formula	space group	case	functional	result	measured
alpha-PbF2	Pnma	(010) surface, 7.7 Å film	r2SCAN	electron affinity χ 1.89 eV	-
B27 titanium monosilicide	-	-	LDA	E_f -0.85 eV/atom	formation enthalpy -143 kJ/mol, or -0.741 eV/atom (mass spectrometry)